Computed values

With DFT (r2SCAN), we obtain for Bi2Te2O5(TeO3)2 (P21/c) (remark: without LO-TO splitting) a top optical phonon of 770 cm⁻¹.
With r2SCAN+D4, we obtain for rhombohedral Bi2Te3 (R-3m) (remark: without LO-TO splitting) a top optical phonon of 146 cm⁻¹. Experiment gives it a highest zone-centre phonon of 138.7 cm⁻¹ (rhombohedral tetradymite-type, single crystal, 15 K, polarized Raman).
Calculations on scheelite-type barium tungsten oxide with B3LYP (remark: without LO-TO splitting) yield a top optical phonon of 937 cm⁻¹. Experiment gives BaWO4 (I41/a) a highest zone-centre phonon of 924 cm⁻¹ (scheelite, tetragonal, powder, Raman).
With hybrid DFT (HSE06), we obtain for MgVO₃ (Cmcm) (remark: without LO-TO splitting) a top optical phonon of 1020 cm⁻¹.
With DFT (r2SCAN), we obtain for Sr₂Al₂O₅ (Ima2) (remark: without LO-TO splitting) a top optical phonon of 879 cm⁻¹.
With DFT (r2SCAN), we obtain for Ruddlesden-Popper dibarium stannate (remark: without LO-TO splitting) a top optical phonon of 605 cm⁻¹.
Calculations on Hf₃SnO₈ (P2) with DFT (r2SCAN) (remark: without LO-TO splitting) yield a top optical phonon of 774 cm⁻¹.
Calculations on anosovite-type tritantalum pentanitride with DFT (r2SCAN) (remark: without LO-TO splitting) yield a top optical phonon of 898 cm⁻¹. In the lab, Ta3N5 (orthorhombic Ta3N5, Cmcm) shows a highest zone-centre phonon of 910 cm⁻¹ (film, 300 K, Raman spectroscopy).
With DFT (r2SCAN), we obtain for Zn₂HfO₄ (C2/m) (remark: without LO-TO splitting) a top optical phonon of 737 cm⁻¹.
With DFT (r2SCAN), we obtain for neodymium ferrite (Pnma) (remark: without LO-TO splitting) a top optical phonon of 636 cm⁻¹. Experiment gives NdFeO3 (Pnma) a highest zone-centre phonon of 647.5 cm⁻¹ (single crystal, 300 K, polarized Raman).
With DFT (r2SCAN), we obtain for PbMgO₃ (R3c) (remark: without LO-TO splitting) a top optical phonon of 585 cm⁻¹.
With DFT (r2SCAN), we obtain for monoclinic lithium metastannate (C2/c) (remark: without LO-TO splitting) a top optical phonon of 645 cm⁻¹.